With GGA-PBEsol, we obtain for PtCaP (P2$_1$3, cubic) a density of states within about 0.4 eV of the Fermi level of 0.333 states/eV per atom, a shear modulus (Hill average) of 32.94 GPa, a Young's modulus (Hill average) of 89.05 GPa, an elastic constant C11 of 133.5 GPa, an elastic constant C12 of 83.56 GPa and an elastic constant C44 of 39.65 GPa.
With PET-OMat-S (machine-learned potential), we obtain for a neutral bromine vacancy (site 2 of 3) in VNa$_3$Br$_6$ (C2, monoclinic) (30-atom cell, μ$_i$ = μ$_i$(pure element)) a formation energy of 1.7 eV.
In the lab, Cu2ZnI4 (I-42m) shows a band gap of 3.1 eV (film, optical absorption). Calculations on the (101) surface of Cu2ZnI4 (I-42m) (21.3 Å film) with r²SCAN yield a theoretical band gap of 2.3 eV.
Calculations on a Pt$_2$CaGeSi(100) slab (P4/nmm, tetragonal) (12.7 Å thick) with HSE (remark: doubtful: it includes the strain energy of another functional's geometry) yield a surface energy of 0.9 J/m².
With r²SCAN, we obtain for MgGeSb$_2$ (I$\bar{4}$2d, tetragonal) a volume of 31 Å³ per atom.
Calculations on an AuCs$_2$H$_5$(100) slab (I4mm, tetragonal) (15.5 Å thick) with TASK yield an ionization potential of 3.0 eV.
Calculations on an AlInNSb(11$\bar{2}$0) slab (P3m1, trigonal) (5.8 Å thick) with vdW-DF-cx yield a surface energy of 0.6 J/m².
Calculations on tellurium-site sulfur (next to 2 Cd and 2 Mg) in Cd$_3$MgTe$_4$ (Amm2, orthorhombic) (1/16 substitution) with GAM (remark: doubtful: it includes the strain energy of another functional's geometry) yield a substitution energy of -0.4 eV.
With HSE, we obtain for a Ga$_4$BNP$_4$(010) slab (Cm, monoclinic) (5.4 Å thick) a surface energy of 0.8 J/m².
Calculations on a neutral germanium vacancy (5-fold site) in ZnAu$_4$Sr$_2$Ge$_3$ (P$\bar{4}$m2, tetragonal) (30-atom cell, μ$_i$ = μ$_i$(pure element)) with HSE (remark: doubtful: it includes the strain energy of another functional's geometry) yield a formation energy of 1.0 eV.
With HISS, we obtain for a Cu$_3$Ni(110) slab (P4/mmm, tetragonal) (5.3 Å thick) a density of states within about 0.2 eV of the Fermi level of 0.325 states/eV per atom.
Calculations on a WAs$_2$(010) slab (C2/m, monoclinic) (8.2 Å thick) with r²SCAN yield a mean distance to the nearest neighbour of 2.543 Å, a distance between the film's outermost nuclei of 6.957 Å and a shortest distance between two atoms of 2.444 Å.